Calculated properties

According to LDA+U, CoAl2O4 (space group Fd-3m) has a largest atomic spin magnetic moment of 2.646 μ_B. In the lab, it shows an ordered moment of 2.4 μB (spinel, powder, for Co, 1.6 K, zero-field 59Co NMR with measured hyperfine coupling).
According to vdW-DF-cx, a Cd atom occupying a Ga lattice site (Cd_Ga) (site 2 of 2) in ScGa₂AlO₆ (scandium gallium aluminum oxide) (space group #146) (1 out of 8) has a largest atomic spin magnetic moment of 0.101 μ_B.
According to r²SCAN+D4, the neutral Ga vacancy (V_Ga) (site 1 of 2) in Cu₄InGa₃O₈ (copper indium gallium oxide) (space group #12) (32-atom supercell) has a largest atomic spin magnetic moment of 0.242 μ_B.
According to LDA+U, MnP2O6 (space group P-31m) has a largest atomic spin magnetic moment of 4.628 μ_B.
At the DFT (r2SCAN) level, a (110) film of MgO (magnesium oxide) (approx. thickness 10 Å, Ni instead of the outermost Mg) shows a largest atomic spin magnetic moment of 1.578 μ_B.
At the DFT (PBEsol) level, a Ta atom occupying a Nb lattice site (Ta_Nb) in VNbAs₂Cl₂ (space group #10) (1 out of 4) (remark: doubtful: the cell may not be fully relaxed) shows a largest atomic spin magnetic moment of 1.386 μ_B.
According to DFT (r2SCAN), MgCu2-type DyAl₂ has a largest atomic spin magnetic moment of 4.855 μ_B. In the lab, DyAl2 (Fd-3m) shows an ordered moment of 9.1 μB (for Dy, neutron diffraction).
At the optB88-vdW level, the (112̄0) facet of NiFe intermetallic (space group #187) (6.2-Å-thick slab) shows a largest atomic spin magnetic moment of 3.012 μ_B.